Computed values

We ran MS2 on Ca₃NTl (Pm3̄m, no. 221) (remark: doubtful: it includes the strain energy of another functional's geometry) and found that its formation enthalpy is -0.65 eV/atom. Experiment gives CuPd (Pm-3m) a resistivity of 5.48 μΩ cm (polycrystal, 295 K, resistometry). We ran DFT-r2SCAN on B2 CuPd (Pm-3m) and found that its intrinsic resistivity at 300 K is 3.7 μΩ·cm.